Computed values

With PBE0, we obtain for trigonal Sn2Bi2STe4 (space group P-3m1, #164) a calculated E_g (direct) of 1.296 eV. Calculations on rocksalt PbSe (space group Fm-3m, #225) with r²SCAN yield an average volume per atom of 29.5 Å³/atom. When it is measured, the volume is 28.45 Å³/atom (120 K, diffraction). Calculations on CdIn2S4 (space group I4/m) with PET-OMAD-S (machine-learned potential) (remark: without LO-TO splitting) yield a maximum zone-center phonon frequency (no LO-TO splitting) of 340 1/cm. Measurements on CdIn2S4 (spinel, Fd-3m) find a highest zone-centre phonon of 374 cm⁻¹ (76 K, A1g, Raman). Calculations on RbKCaH4 (space group I4mm) with GGA-PBEsol yield a lowest Γ-point phonon frequency excluding acoustic modes (imaginary reported as negative) of 65.35 1/cm, an average high-frequency dielectric constant of 3.070, a static refractive index n(0) averaged over directions of 1.752 and a birefringence (n_e − n_o) of -0.014. Calculations on BaWAs3 (space group C2/m) (at 3 GPa) with PET-OMAD-S (machine-learned potential) yield an average volume per atom of 26.3 Å³/atom. With GGA-PBEsol, we obtain for rhombohedral RbInO2 (space group R3m, #160) a static ε_r of 10.8. Calculations on rhombohedral NbW3O8 (space group R3m, #160) with rVV10 yield an average DOS within approximately ±0.4 eV of the Fermi level of 0.136 states/eV per atom, a G_H of 60.77 GPa, a Hill-averaged Young's modulus of 153.6 GPa, a C11 of 494.0 GPa, a C12 of 160.7 GPa and a C13 of 13.87 GPa. With SG4, we obtain for orthorhombic La3SnO (space group Imm2, #44) an average volume per atom of 26.9 Å³/atom.